DFT results

DFT-PBEsol predicts that WHfO₅ [Pm] has a computed lowest direct bandgap of 1.584 eV. In the lab, TlCuS2 (I-42d) shows a volume of 21.87 Å³/atom (diffraction). BEEF-vdW gives TlCuS₂ [P-4m2] a cell volume per atom of 24 Å³/atom. DFT-r2SCAN predicts that CdAg₂GeSeTe₃ [P1] (remark: doubtful: a label or description may not fit the structure that was computed) has a cell volume per atom of 31 Å³/atom. DFT-PBEsol predicts that ordered Hf₀.₅Zr₀.₅TiAs [Cmcm] has a cell volume per atom of 17 Å³/atom.